Computed values

- CaC2-type BaO₂: Meep, on r2SCAN with the gap of HSE06 wire-grid PER at 193 nm 1.3 dB, transmittance of the wire-grid polariser at a wavelength of 193 nm 89 %
- monoclinic La₂ScAlO₆ (space group P2₁/c): r2SCAN with the gap of HSE06, with independent particles highest principal refractive index n_max (λ → ∞) 2.07, Wemple–DiDomenico oscillator energy 10.0 eV
- Pt8Si3B (space group Cm): r2SCAN meta-GGA increase in Raman shift of the highest-energy Raman-allowed mode under a linear compression of 1% 25.4 1/cm
- marcasite-type OsP₂: r2SCAN meta-GGA cell volume per atom 14.8 Å³/atom [experiment: volume = 14.64 Å³/atom (diffraction)]
- tetragonal CaCo₂Ni₂ (space group I4/mmm): r2SCAN meta-GGA cell volume per atom 14.7 Å³/atom
- CdZn2BeTe4 (space group P-4m2), carriers: both: HSE06 with spin-orbit coupling where it matters, at 300 K n-type DOS effective mass m_d* at the HSE06 level 0.14 m₀, valence-band DOS effective mass m_d* from HSE06 0.35 m₀
- rhombohedral Cu₂MgTe₂ (space group R-3m): r2SCAN with the gap of HSE06, with independent particles extinction coefficient κ of the film at a wavelength of 193 nm 2.29, refractive index n of the film at 193 nm 2.28
- orthorhombic Sc₆O₅N (space group Pmmm), (103) facet: r2SCAN meta-GGA surface energy 1.22 J m⁻²
- rutile MgF₂: fully quasi-harmonic phonons in HSE06 (with r2SCAN's k-mesh correction) average linear thermal expansion coefficient at 300 K (HSE06, full QHA) 11.6 ppm/K [experiment: linear thermal expansion coefficient = 10.4 10⁻⁶/K (listed for 500 C comparison)]
- monoclinic Mg₅Al₆O₁₄ (space group C2/m), compare: mixture: DFT-LDA DFT-LDA atomic volume 9.16 Å³/atom, E_f (LDA) -3.251 eV per atom
- rhombohedral Cu₃Au₃Nb₂Te₈ (space group R3m), temperature: 600, bands: hse06, carriers: holes, doping: 19: AMSET without the carriers' screening of phonons (r2SCAN's bands fitted to HSE06's, with spin-orbit coupling) thermoelectric power from AMSET for 10¹⁹ holes/cm³ at 600 K 363 μV K⁻¹
- cubic MgGe₂Br₆ (space group Pa-3): HSE06 hybrid DFT formation energy per atom -0.90 eV per atom
- HfSe2S (space group P21/m), carriers: both: HSE06 with spin-orbit coupling where it matters, averaged at 300 K, over all directions average hole effective mass (HSE06) 1.29 m₀
- tetragonal Pb₂MoO₄ (space group P-4): r2SCAN meta-GGA cell volume per atom 16.4 Å³/atom
- cubic DyMnNi₄ (space group F-43m): r2SCAN meta-GGA (remark: 4f moments left out) site magnetic moment (max.) 4.13 Bohr magnetons, volume magnetization μ_0M 0.81 T, Fermi-level spin polarization magnitude 72 %, E(lowest non-FM order) − E(FM) 31 meV per magnetic atom
- BaGe2PN5 (space group P212121), wavelength: 248, thickness: 2000, diameter: 50, bias: 3, gap: HSE06, bands: semilocal, shift: 0.44: AMSET (on r2SCAN's bands) (remark: with an input set by hand) electron mobility in the photodiode 92.1 cm2/V·s, hole drift mobility in the photodiode 10.3 cm2/V·s
- orthorhombic Zn₃Ta₂Se₃ (space group Pmc2₁), wavelength: 555, thickness: 200: r2SCAN meta-GGA lowest principal plasma energy 0.32 eV, plasma frequency anisotropy ω_p,mid/ω_p,max along the principal axes 0.87, power reflection coefficient at 555 nm 31 %, quasi-static Q_LSPR (−ε_1/ε_2) at 555 nm 0.00, CIE L* 63, colour coordinate a* 0.00
- rhombohedral YCu₃S₃ (space group R-3), (10-11) facet: r2SCAN meta-GGA surface energy 0.58 J m⁻²
- tetragonal MnRu₄Ga₂Ge₆ (space group I4₁22): r2SCAN meta-GGA site magnetic moment (max.) 2.61 Bohr magnetons, volume magnetization μ_0M 0.00 T, Fermi-level spin polarization magnitude 0.00 %, E(lowest non-FM order) − E(FM) -25 meV per magnetic atom
- cubic Ba₂HfNbO₆ (space group Fm-3m), (100) facet: DFT (PBEsol) surface energy 1.19 J m⁻²
- rhombohedral RbPbAt₃ (space group R3c): HSE06 with spin-orbit coupling bandgap calculated using HSE06 with SOC 0.46 eV, spin splitting at the top of the valence band with the HSE06 hybrid functional 81 meV, linear spin-splitting coefficient at the valence band maximum (HSE06) 1.55 eV Å, HSE06 Rashba fraction of the VBM spin texture 100 %, HSE06 share of the spin texture along one axis near the VBM 50 %, overall proportion of VBM spin polarization along one axis from HSE06 50 %
- orthorhombic Ti₄AlSiN₂ (space group Pmma): r2SCAN meta-GGA cell volume per atom 12.6 Å³/atom
- triclinic Cs₆Ta₅ReOCl₄F₃₀ (space group P1): r2SCAN+rVV10 cell volume per atom 19.3 Å³/atom
- monoclinic OsPTe (space group P2₁/c), element: Te: a learned potential, harmonic, on a structure that the potential relaxed and DFT didn't frequency of the softest zone-centre optic mode with a machine-learning interatomic potential (negative when imaginary) 112 1/cm, highest Γ-point phonon frequency without LO-TO splitting (machine-learning potential) 484 1/cm, lowest phonon frequency at cell-doubling wavevectors from a machine-learning potential (negative if imaginary) 67 1/cm, MLIP minimum phonon frequency ω_min (negative if imaginary, otherwise 0) 0 1/cm, maximum phonon frequency (machine-learning potential) 485 1/cm, first moment of the normalised phonon DOS from a machine-learned potential 236 1/cm